Calculated properties

r2SCAN meta-GGA gives Rb3Sr in Pm-3m an electronic DOS in a window of about ±0.2 eV centered on the Fermi energy of 1.045 states/eV per atom and a mean Fermi velocity ⟨vF⟩ of 5.172 10⁵ m/s.

MS2 predicts that a two-dimensional crystal of HfVS4 (hafnium vanadium sulfide) (biaxially strained in plane by +1%) has an electronic DOS in a window of about ±0.2 eV centered on the Fermi energy of 0.243 states/eV per atom, a spin polarization near EF of 88.11 % and a largest on-site spin moment of 1.103 Bohr magnetons.

rSCAN predicts that the Mn-Pt-Ni compound MnPtNi6 in P4/mmm, #123 has an electronic DOS in a window of about ±0.2 eV centered on the Fermi energy of 1.043 states/eV per atom, a spin polarization near EF of -68.96 % and a largest on-site spin moment of 3.690 Bohr magnetons.

GGA-PBEsol predicts that the Ti-Ru-Al compound TiRu3Al6 in Amm2, #38 has an electronic DOS in a window of about ±0.2 eV centered on the Fermi energy of 0.425 states/eV per atom.

PW91 gives GeSi3Ti2V2 in Pm, #6 an electronic DOS in a window of about ±0.2 eV centered on the Fermi energy of 0.704 states/eV per atom.

GGA-PBE predicts that the Co-Al compound CoAl4 in C2/m, #12 (P = 10 GPa) has an electronic DOS in a window of about ±0.2 eV centered on the Fermi energy of 0.409 states/eV per atom.

PBE+D2 gives AlB3N3P in Pmm2, #25 an electronic DOS in a window of about ±0.2 eV centered on the Fermi energy of 0.218 states/eV per atom.

GGA-PBE gives fcc elemental tantalum an electronic DOS in a window of about ±0.2 eV centered on the Fermi energy of 1.226 states/eV per atom and a mean Fermi velocity ⟨vF⟩ of 5.533 10⁵ m/s.

RPBE gives AgCuAl2 in Cm an electronic DOS in a window of about ±0.2 eV centered on the Fermi energy of 0.333 states/eV per atom and a mean Fermi velocity ⟨vF⟩ of 9.343 10⁵ m/s.

GFN1-xTB (tight binding) predicts that SSeTi2 in Imm2, #44 has an electronic DOS in a window of about ±0.2 eV centered on the Fermi energy of 2.708 states/eV per atom and a mean Fermi velocity ⟨vF⟩ of 0.521 10⁵ m/s.

GGA-PBE predicts that Nb3Sb (niobium antimonide) in Pm-3n, #223 (-3.6% biaxial strain parallel to (001)) (remark: doubtful) has an electronic DOS in a window of about ±0.2 eV centered on the Fermi energy of 0.485 states/eV per atom.

vdW-DF-cx predicts that InAgTe2 (indium silver telluride) in P-421m, #113 (+1.5% biaxial strain parallel to (100)) (remark: doubtful) has an electronic DOS in a window of about ±0.2 eV centered on the Fermi energy of 0.249 states/eV per atom.

GGA-PBE gives HfPSbW in Imm2, #44 (-1.2% biaxial strain parallel to (001)) an electronic DOS in a window of about ±0.2 eV centered on the Fermi energy of 0.165 states/eV per atom, a total energy per atom referenced to zero strain of 4.662 meV/atom and an average in-plane normal stress (+ tensile, − compressive) of -3.372 GPa.

GGA-PBE predicts that cobalt monogermanide (CoGe) in R-3m, #166 (+1% biaxial strain parallel to (11-20)) has an electronic DOS in a window of about ±0.2 eV centered on the Fermi energy of 0.819 states/eV per atom, a mean Fermi velocity ⟨vF⟩ of 3.509 10⁵ m/s, a spin polarization near EF of -23.59 % and a largest on-site spin moment of 0.338 Bohr magnetons.

GGA-PBEsol gives GeNi2O4 in I-42m, #121 (in the GeCu2O4 lattice) (remark: doubtful) an electronic DOS in a window of about ±0.2 eV centered on the Fermi energy of 0.648 states/eV per atom and a spin polarization near EF of -16.77 %.

vdW-DF2 gives ZrMoS4 (zirconium molybdenum sulfide) in P-6m2, #187 (+1% biaxial strain parallel to (0001)) (remark: doubtful) an electronic DOS in a window of about ±0.2 eV centered on the Fermi energy of 0.134 states/eV per atom.

GGA-PBE gives NaFeNb2O6 (sodium iron niobium oxide) in P4/mmm, #123 an electronic DOS in a window of about ±0.2 eV centered on the Fermi energy of 0.593 states/eV per atom, a spin polarization near EF of -73.37 % and a largest on-site spin moment of 3.250 Bohr magnetons.

GGA-PBEsol gives hafnium(IV) carbide (HfC) in Fm-3m, #225 (in the TaC lattice) an electronic DOS in a window of about ±0.2 eV centered on the Fermi energy of 0.136 states/eV per atom, a Voigt–Reuss–Hill shear modulus of 245.4 GPa, a Young's modulus (Voigt–Reuss–Hill average) of 609.9 GPa, an elastic stiffness c11 of 865.9 GPa, an elastic stiffness c12 of 159.5 GPa and an elastic stiffness c44 of 191.6 GPa. In experiments on unstrained HfC (B1 NaCl, Fm-3m), the C12 is 114 GPa (298 K). In experiments on unstrained HfC (Fm-3m), the shear modulus is 193 GPa (300 K), the Young's modulus is 462 GPa (polycrystal, 298 K, C/Hf 0.967, adjusted to zero porosity), the C11 is 500 GPa and the C44 is 180 GPa.

GGA-PBE gives PbGe (lead germanide) in F-43m, #216 an electronic DOS in a window of about ±0.2 eV centered on the Fermi energy of 0.144 states/eV per atom.

r2SCAN meta-GGA gives TiWNi2Si4 in P2/m (at 4 GPa) an electronic DOS in a window of about ±0.2 eV centered on the Fermi energy of 0.431 states/eV per atom.

revTPSS gives NaCl-type terbium(III) nitride (+1.6% axial strain in the [111] direction) (remark: doubtful) an electronic DOS in a window of about ±0.2 eV centered on the Fermi energy of 0.629 states/eV per atom and a spin polarization near EF of -86.00 %.

SCAN predicts that NaCl-type tin antimonide (+1% axial strain in the [001] direction) has an electronic DOS in a window of about ±0.2 eV centered on the Fermi energy of 0.445 states/eV per atom, a mean Fermi velocity ⟨vF⟩ of 14.00 10⁵ m/s, a total energy per atom referenced to zero strain of 1.204 meV/atom and a uniaxial tensile stress (negative in compression) of 1.325 GPa.

PBE+D3(BJ) gives the Ag-Hg compound Ag2Hg in P-6m2, #187 an electronic DOS in a window of about ±0.2 eV centered on the Fermi energy of 0.295 states/eV per atom and a relative energy vs. the P6/mmm polymorph of -24.03 meV/atom.

r2SCAN meta-GGA gives Th2BiN2 (thorium bismuth nitride) in I4/mmm, #139 (P = 1 GPa) an electronic DOS in a window of about ±0.2 eV centered on the Fermi energy of 0.162 states/eV per atom.